{"compound": "cubic RhSi", "space_group": "P213", "method": "DFT-PBE", "lattice parameter along the a axis [Å]": 4.719, "mass density [g/cm3]": 8.281, "average nearest-neighbor distance [Å]": 2.498, "lab value": "a = 4.675 Å (FeSi type (B20), X-ray diffraction), density 8.513 g/cm³ (cubic)"}
{"compound": "In4Se3S", "space_group": "P3m1", "system": "-1.5% biaxial strain in the (0001) plane", "method": "PBE+D3(BJ)", "lattice parameter along the a axis [Å]": 3.923, "unit cell dimension c [Å]": 16.72, "mass density [g/cm3]": 5.427, "average nearest-neighbor distance [Å]": 2.610, "minimum first-shell distance around Se [Å]": 2.631, "longest Se–neighbour distance in the first coordination sphere [Å]": 2.634}
{"compound": "Co4NiSi10", "space_group": "Immm", "method": "DFT-r2SCAN", "lattice parameter along the a axis [Å]": 3.761, "unit-cell parameter b [Å]": 5.316, "unit cell dimension c [Å]": 18.83, "mass density [g/cm3]": 5.075, "average nearest-neighbor distance [Å]": 2.290, "minimum first-shell distance around Si [Å]": 2.281}
{"compound": "WMoN2", "space_group": "P3m1", "system": "-3% biaxial strain in the (0001) plane", "method": "DFT-PBEsol", "lattice parameter along the a axis [Å]": 2.818, "unit cell dimension c [Å]": 6.452, "mass density [g/cm3]": 11.52, "average nearest-neighbor distance [Å]": 1.992, "minimum first-shell distance around N [Å]": 1.988, "longest N–neighbour distance in the first coordination sphere [Å]": 2.050}
{"compound": "InGaO3", "space_group": "Cm", "system": "(001) biaxial strain, ε = +2.4%", "method": "DFT-PBEsol", "lattice parameter along the a axis [Å]": 12.82, "unit-cell parameter b [Å]": 3.307, "unit cell dimension c [Å]": 5.998, "mass density [g/cm3]": 6.193, "average nearest-neighbor distance [Å]": 1.947, "minimum first-shell distance around In [Å]": 2.004}
{"compound": "ScHfCo4", "space_group": "F-43m", "method": "DFT-PBEsol", "lattice parameter along the a axis [Å]": 6.763, "mass density [g/cm3]": 9.859, "average nearest-neighbor distance [Å]": 2.526}
{"compound": "Li5TiNAs2", "space_group": "P4/mmm", "method": "DFT-PBEsol", "lattice parameter along the a axis [Å]": 5.501, "unit cell dimension c [Å]": 3.982, "mass density [g/cm3]": 3.396, "average nearest-neighbor distance [Å]": 2.192}
{"compound": "hexagonal ZnSe", "method": "DFT-PBE", "lattice parameter along the a axis [Å]": 4.050, "unit cell dimension c [Å]": 6.652, "mass density [g/cm3]": 5.073, "average nearest-neighbor distance [Å]": 2.483, "minimum first-shell distance around Zn [Å]": 2.483, "longest Zn–neighbour distance in the first coordination sphere [Å]": 2.489, "lab value": "a = 3.996 Å (wurtzite, 298 K, metastable phase), density 5.266 g/cm³ (wurtzite)"}
{"compound": "Ag2Cr5Ge4O14", "space_group": "P1", "method": "PBE+U", "lattice parameter along the a axis [Å]": 6.240, "unit-cell parameter b [Å]": 8.206, "unit cell dimension c [Å]": 8.404}
{"compound": "ordered TlGaSe0.5Te1.5", "space_group": "Fmm2", "system": "(100) biaxial strain, ε = +2%", "method": "DFT-PBEsol", "lattice parameter along the a axis [Å]": 6.599, "unit-cell parameter b [Å]": 11.84, "unit cell dimension c [Å]": 11.99, "mass density [g/cm3]": 7.158, "average nearest-neighbor distance [Å]": 2.741, "minimum first-shell distance around Se [Å]": 2.454}
{"compound": "Ba2Mn3Ge", "space_group": "Pmc21", "method": "DFT-PBE", "lattice parameter along the a axis [Å]": 4.135, "unit-cell parameter b [Å]": 10.07, "unit cell dimension c [Å]": 8.020}
{"compound": "WP2", "space_group": "C2/m", "system": "+0.5% biaxial strain in the (010) plane", "method": "DFT-PBEsol", "lattice parameter along the a axis [Å]": 8.509, "unit-cell parameter b [Å]": 3.142, "unit cell dimension c [Å]": 7.490, "mass density [g/cm3]": 9.341, "average nearest-neighbor distance [Å]": 2.389, "minimum first-shell distance around W [Å]": 2.467, "lab value": "WP2 (alpha, monoclinic OsGe2-type, C2/m): a = 8.49, b = 3.162, c = 7.456 Å (single crystal, single-crystal X-ray diffraction, on the paper's own axes); unstrained WP2 (α, C2/m): density 9.3 g/cm³"}
{"compound": "ordered Si0.25Ge0.75O2", "space_group": "C2", "system": "+1% strain applied along the [010] axis", "method": "DFT-r2SCAN", "lattice parameter along the a axis [Å]": 7.028, "unit-cell parameter b [Å]": 7.113, "unit cell dimension c [Å]": 7.014, "mass density [g/cm3]": 3.542, "average nearest-neighbor distance [Å]": 1.694, "minimum first-shell distance around O [Å]": 1.622}
{"compound": "GaIn3As4", "space_group": "R3m", "method": "DFT-PBE", "lattice parameter along the a axis [Å]": 4.299, "unit cell dimension c [Å]": 42.19, "mass density [g/cm3]": 5.265, "average nearest-neighbor distance [Å]": 2.604}
{"compound": "ordered AlAs0.75P0.25", "space_group": "P-43m", "method": "DFT-PBE", "lattice parameter along the a axis [Å]": 5.674, "mass density [g/cm3]": 3.305, "average nearest-neighbor distance [Å]": 2.434}
{"compound": "SnSi5C6", "space_group": "P3m1", "method": "DFT-PBEsol", "lattice parameter along the a axis [Å]": 3.158, "unit cell dimension c [Å]": 15.59, "mass density [g/cm3]": 4.084, "average nearest-neighbor distance [Å]": 1.898}